We ran PBE+U on Cd₃NiCr₈O₁₆ (space group Cm, #8) and found that its a-axis length is 10.60 Å, its unit cell dimension b is 6.188 Å, its lattice parameter c is 10.59 Å and its ∠(a, c) of the conventional cell is 108.9 °.
We ran PBE+D3(BJ) on Sn₄S₇Se (space group Cm, #8) (+1% uniaxial strain along [001]) and found that its a-axis length is 13.30 Å, its unit cell dimension b is 3.682 Å, its lattice parameter c is 12.90 Å, its crystallographic density Dx is 4.676 g/cm^3, its mean nearest-neighbour distance is 2.594 Å and its shortest bond length from Se to its first coordination sphere is 2.694 Å.
We ran LDA on SrHfMn2Ga10 (space group Pmmm) (+2.4% biaxial strain in the (001) plane) and found that its a-axis length is 4.235 Å, its unit cell dimension b is 6.889 Å, its lattice parameter c is 8.175 Å, its crystallographic density Dx is 7.473 g/cm^3, its mean nearest-neighbour distance is 2.561 Å and its shortest bond length from Mn to its first coordination sphere is 2.397 Å.
We ran PBEsol on Hf₂ZrAl (space group Pmm2, #25) (-0.8% biaxial strain in the (010) plane) and found that its a-axis length is 3.071 Å, its unit cell dimension b is 4.996 Å, its lattice parameter c is 5.250 Å, its crystallographic density Dx is 9.797 g/cm^3, its mean nearest-neighbour distance is 2.996 Å and its shortest bond length from Zr to its first coordination sphere is 3.001 Å.
We ran PBE on rock-salt ScN (space group Fm-3m) (+1% biaxial strain in the (111) plane) and found that its a-axis length is 4.542 Å, its crystallographic density Dx is 4.180 g/cm^3, its mean nearest-neighbour distance is 2.271 Å, its shortest bond length from N to its first coordination sphere is 2.271 Å, its distance from N to its farthest first-shell neighbor is 2.271 Å and its strain perpendicular to the (111) plane is -0.415 %. Measurements on unstrained ScN (B1, Fm-3m) find a density of 4.21 g/cm³. Measurements on unstrained ScN (rock salt, Fm-3m) find a = 4.5 Å.
We ran PBEsol on ScTaInC (space group P6₃mc, #186) and found that its a-axis length is 3.206 Å, its lattice parameter c is 14.61 Å, its crystallographic density Dx is 9.007 g/cm^3, its mean nearest-neighbour distance is 2.403 Å, its shortest bond length from C to its first coordination sphere is 2.163 Å and its distance from C to its farthest first-shell neighbor is 2.251 Å.
We ran r2SCAN+D3(BJ) on Lu₂Bi₂AsCl (space group P3m1, #156) (at 4 GPa) and found that its a-axis length is 3.728 Å, its lattice parameter c is 25.62 Å, its crystallographic density Dx is 9.458 g/cm^3, its mean nearest-neighbour distance is 2.895 Å, its shortest bond length from Bi to its first coordination sphere is 2.790 Å and its distance from Bi to its farthest first-shell neighbor is 3.728 Å.
When InLiO (space group C2/m, #12) (at 8 GPa) is calculated with r2SCAN, the a-axis length is 6.070 Å, the unit cell dimension b is 6.948 Å, the lattice parameter c is 8.302 Å, the crystallographic density Dx is 5.229 g/cm^3, the mean nearest-neighbour distance is 1.936 Å and the shortest bond length from In to its first coordination sphere is 2.039 Å.